Crystal, Symmetry, System, Functional, Result, experiment
rhombohedral BiSbSeTe2, R3m, "2D sheet, number of layers: 2", PET-OMat-S+D3(BJ) (machine-learned potential), cleavage energy Ecl 0.40 J/m2, -
α-cristobalite SiO2, P41212, "(001) surface, 8.8 Å film", rev-vdW-DF2, calculated direct band gap 4.009 eV, "bulk SiO2 (P42/mnm): optical gap = 8.75 eV (single crystal, 290 K, optical absorption threshold)"